Ca3AsSb [Pmm2], +2% biaxial strain in the (001) plane by GGA-PBE (remark: doubtful) -> mean electronic relative permittivity 6.698, long-wavelength refractive index (mean over directions) 2.588
Hf$_{3}$S$_{4}$Se$_{2}$ [Cm, #8], +1% biaxial strain in the (010) plane by PBE+D3(BJ) -> lattice constant a 13.48 Å, lattice constant b 3.631 Å, lattice constant c 8.701 Å, density 6.631 g/cm³, mean distance to the nearest neighbour 2.562 Å, shortest distance from S to its first shell of neighbours 2.530 Å
Zn$_{2}$Ta$_{2}$O$_{7}$ [C2/m, #12] by MACE-MPA-0 (machine-learned potential) (remark: without LO-TO splitting) -> highest zone-center phonon frequency 872 cm⁻¹
Hf$_{2}$NbCN$_{2}$ [Imm2, #44] by PET-OMAD-S (machine-learned potential) -> volume 11.3 Å³ per atom
Mo$_{2}$S$_{3}$Te [P3m1, #156] by GGA-PBEsol -> calculated band gap 0.28 eV
NiAs-type MnSe [P6$_{3}$/mmc, #194] by GGA-PBE -> largest spin moment on one atom 3.939 μB
zinc-blende AlSb, -2.4% uniaxial strain along [110] by GW (G0W0 from PBE) -> calculated band gap 1.49 eV [measured: unstrained AlSb (sphalerite, F-43m): band gap 1.6 eV (298 K)]
w-BN [P6$_{3}$mc, #186], -0.75% biaxial strain in the (0001) plane by PET-OMAD-S (machine-learned potential) (remark: without LO-TO splitting) -> highest zone-center phonon frequency 1139 cm⁻¹ [measured: unstrained BN (hexagonal, P63/mmc): highest zone-centre phonon 1370 cm⁻¹ (Lorentz oscillator parameters from literature infrared data)]
SiSn [Cm, #8], +2% biaxial strain in the (001) plane by GGA-PBEsol -> volume 27.3 Å³ per atom
Tl$_{2}$OsBr$_{6}$ [Fm-3m, #225], on the lattice of K2OsBr6 by GGA-PBEsol -> net magnetic moment 0.22 μB per atom
PdSi [P63/mmc] by DFT-LDA -> volume 15.1 Å³ per atom [measured: PdSi (Pnma): volume 14.65 Å³/atom (diffraction)]
NaFeO$_{2}$ [C2/m, #12], -2% uniaxial strain along [001] by GGA-PBEsol -> lattice constant a 5.341 Å, lattice constant b 2.958 Å, lattice constant c 5.476 Å, density 4.484 g/cm³, mean distance to the nearest neighbour 2.084 Å, shortest distance from Na to its first shell of neighbours 2.325 Å [measured: unstrained NaFeO2 (phase not stated): density 4.05 g/cm³]
SrCr$_{2}$F$_{8}$ [C2/m, #12] by PBE+U -> lattice constant a 6.450 Å, lattice constant b 10.47 Å, lattice constant c 3.870 Å, β of the conventional cell 97.50 °
ZrSi$_{3}$Ge$_{4}$ [P3m1, #156] by GGA-PBE -> formation energy 0.16 eV per atom
VMoSe$_{3}$Te [P3m1, #156] by r²SCAN (remark: doubtful: it includes the strain energy of another functional's geometry) -> formation energy -0.66 eV per atom
WTaSe$_{2}$Te$_{2}$ [P-6m2, #187] by GGA-PBEsol -> density of states within about 0.2 eV of the Fermi level 0.524 states/eV per atom
LaBiAl$_{2}$O$_{6}$ [I-42m, #121] by PBE0@PBE -> calculated band gap 4.51 eV
WMo$_{3}$S$_{3}$Te$_{5}$ [Pm, #6], at 3 GPa by vdW-DF -> hole mass (harmonic mean over directions) 1.629 m_e
WTiS3Se [P3m1] by SevenNet-0 (machine-learned potential) (remark: doubtful: it includes the strain energy of another functional's geometry) -> formation energy -0.96 eV per atom
TaSbO$_{5}$ [I4mm, #107] by r²SCAN -> mean electron effective mass 0.90 electron masses
BaCaZr$_{2}$O$_{6}$ [Amm2, #38] by TPSS -> formation energy -3.31 eV per atom
MgZn3S3Se [R3m] by GGA-PBE -> formation energy -0.92 eV per atom
Fe2OS [P-6m2], at 10 GPa by GGA-PBEsol -> volume 9.8 Å³ per atom
ZrPt$_{2}$Se$_{6}$ [P-3m1, #164] by r²SCAN+rVV10 -> density of states within about 0.2 eV of the Fermi level 0.123 states/eV per atom